Computed values

CuC4NH3I (space group P-1, no. 2), two-dimensional crystal, 2-layer-thick film | HSE06+D3 | calculated Eg 1.90 eV; vs experimental value: bulk CuC4NH3I (P-1): optical gap = 2.28 eV (powder, diffuse reflectance)
Mg2SiO4 (space group Cmc21), Na substituting for Si, 1 in 6 | DFT-HSE06 | calculated largest eigenvalue gap in the neighborhood of the Fermi level 4.180 eV | calculated occupied-unoccupied gap 0.118 eV | M_tot per cell 3 μB | largest local spin magnetic moment μ_spin 0.699 μB; vs experimental value: undoped Mg2SiO4 (forsterite, Pnma): band gap = 7.8 eV
MgBeSe2 (magnesium beryllium selenide) (space group I-42d, no. 122), (110) slab, d_slab = 10.0 Å | DFT-HSE06 | EA 2.88 eV
Hf2InC MAX phase (space group P63/mmc, no. 194) | DFT-r2SCAN | density of states N(E) averaged over approximately EF ± 0.4 eV 0.250 states/eV per atom